DFT results

We ran DFT (r2SCAN) on trigonal Ga3ScZn2 [#164] and found that its integrated solar absorptance A_sol of an optically flat surface is 25 %, its negative of the ratio of the real to the imaginary part of the permittivity at 633 nm is 0.61, its reflectivity R(λ = 633 nm) is 74 %, its light transmittance τv of a layer of thickness 10 nm under daylight illumination is 12 %, its polarised reflectance contrast ΔR at 633 nm is 1 points and its ratio of the second-largest to the largest principal plasma energy is 1. When hexagonal BiKSn [#186] is calculated with r2SCAN+rVV10, the total magnetic moment per atom is 0.00 Bohr magnetons per atom. When BaCdPb [P63/mmc] is calculated with r2SCAN+rVV10, the atomic volume is 34.7 Å³ per atom. We ran DFT (r2SCAN) on monoclinic Cl2Sc [#6] (no spin) and found that its ρ_calc is 2.76 g/cm³ and its Fermi-level density of states is 0.912 per eV per atom. We ran r2SCAN+rVV10 on CsLiTeO3 [R3m] and found that its atomic volume is 21.2 Å³ per atom. When LiAl(SeO3)2 [P3] is calculated with hybrid DFT (HSE06), the calculated Eg (direct) is 6.66 eV. When orthorhombic GaPdY [#62] (wavelength: 633, thickness: 10) is calculated with DFT (PBE), the minimum plasma energy over polarizations is 3.03 eV, the reflectivity R(λ = 633 nm) is 58 %, the negative of the ratio of the real to the imaginary part of the permittivity at 633 nm is 0.45, the perceptual lightness L* is 75, the red–green coordinate a* is 5 and the CIE b* is 7. We ran r2SCAN+D4 on 2H-GaS and found that its calculated energy gap is 1.92 eV. In experiments on it, the band gap is 2.53 eV. We ran hybrid DFT (HSE06) on CdI2-type HfS2 and found that its calculated energy gap is 1.94 eV. Experiment gives it a band gap of 1.99 eV (1T, CdI2-type, 300 K, optical absorption). When Hf3Tc3ZnGe2 [P-62m] is calculated with r2SCAN with the coupling to phonons, the electronic specific heat coefficient γ calculated with r2SCAN is 19.10 mJ/(mol K²). We ran DFT (r2SCAN) on tetragonal In2NaSn [#123] and found that its atomic volume is 25.4 Å³ per atom. When orthorhombic FO6P2Y [#24] is calculated with DFT-LDA, the electronic part of the relative permittivity (εel) is 2.72, the frequency of the lowest Γ-point optical mode is 25 cm-1 and the maximum zone-center phonon frequency with LO-TO splitting is 1362 cm-1. When hexagonal CsLuO2 [#194] (carriers: electrons) is calculated with PBEsol, with HSE06's band energies, the electron mobility along the highest-mobility axis (full matrix elements) is 67 cm2/V·s, the basal-plane electron mobility (tetragonal, trigonal or hexagonal crystal) is 67 cm2/V·s, the electron mobility along [001] (tetragonal) or [0001] (trigonal or hexagonal) is 32 cm2/V·s, the μ(m*_DOS/m0)^(3/2) for electrons is 67 cm2/V·s, the τm (electrons) is 14 fs and the absolute value of the Seebeck coefficient S at n = 10¹⁸ cm⁻³ (n-type, same model) is 450 μV K⁻¹. When rhombohedral B3Mo [#166] is calculated with DFT (r2SCAN), the ΔEf is -0.33 eV/atom. When InAlTe2 [I4/mcm] is calculated with r2SCAN+rVV10, the ΔEf is -0.45 eV/atom. When cubic AlIrLiMg [#216] is calculated with DFT (r2SCAN), the minimum over directions of the r2SCAN phonon-limited resistivity ρ at 300 K is 9.34 μΩ-cm, the ρ_max/ρ_min over crystal directions in r2SCAN is 1, the ρph(77 K) from Ziman's formula with r2SCAN is 1.59 μΩ-cm, the phonon-limited (1/ρ)(dρ/dT) at T = 300 K from r2SCAN is 0.37 % per K, the Drude mean free time of electrons at 300 K from the r2SCAN functional is 11.5 fs and the unscreened plasma frequency ωp from the r²SCAN functional is 6.76 eV. When Na5(CN2)2(N3) [I4/mmm] (start: r²SCAN) is calculated with G0W0@r2SCAN, the G0W0-corrected r2SCAN minimum direct band gap is 5.55 eV and the ΔEg (direct minus fundamental, G0W0 from r²SCAN) is 0.00 eV. When delafossite CuAlO2 [R-3m] (temperature: 300) is calculated with DFT (r2SCAN), the largest principal value of the r2SCAN BTE lattice thermal conductivity tensor at 300 K is 69.71 W/mK, the r2SCAN BTE phonon thermal conductivity κph in the direction of poorest heat conduction at 300 K is 57.09 W/mK, the κL,max/κL,min at 300 K (r2SCAN, BTE) is 1.22, the average LTC at 300 K excluding isotope scattering, from r2SCAN Boltzmann transport calculations is 62.17 W/mK, the mean ratio of phonon line width to phonon frequency at 300 K (DFT-BTE, r2SCAN) is 2.0 % and the ratio of coherence conductivity κc to total lattice thermal conductivity κL at 300 K (BTE with the r2SCAN functional) is 0.0 %. We ran GW (G0W0@r2SCAN) on 2H-I2Pb (start: r²SCAN) and found that its calculated energy gap is 3.46 eV. Experimentally, it has a band gap of 2.32 eV (hexagonal, 298 K). We ran r2SCAN+rVV10 on Ba2HgO3 [R-3m] and found that its minimum optical vibrational frequency is 50 cm-1, its maximum zone-center phonon frequency with LO-TO splitting is 718 cm-1 and its combined spectral width of the hyperbolic regions is 228 cm-1. We ran hybrid DFT (HSE06) on Rb2AgPdCl5 [Cmmm] and found that its calculated energy gap is 2.48 eV. When Ge3As2S3 [Pmn21] is calculated with r2SCAN+rVV10, the VB1–VB2 splitting at the VBM is 0.60 eV, the smallest vertical gap to the next band up among states near the conduction band edge is 0.29 eV, the minimum VB1–VB2 splitting over states near the VBM is 0.48 eV and the mean in-plane effective mass of holes mh* is 0.17 m₀. We ran DFT (PBEsol) on hexagonal AlCu3In2 [#191] and found that its ρph(300 K) along the most conductive axis is 6.49 μΩ-cm, its maximum-to-minimum directional resistivity ratio is 1.71, its electron-phonon resistivity at 77 K in the Ziman approximation is 1.57 μΩ-cm, its phonon-limited temperature coefficient of resistivity α (300 K) is 0.356 % per K, its electron mean free time in the Drude model at 300 K is 13.8 fs and its ħω_p (PBEsol) is 6.28 eV. We ran r2SCAN, of the electrons alone on orthorhombic PSSe2Tl [#71] and found that its birefringence is 0.287 and its index of refraction (n) is 2.643.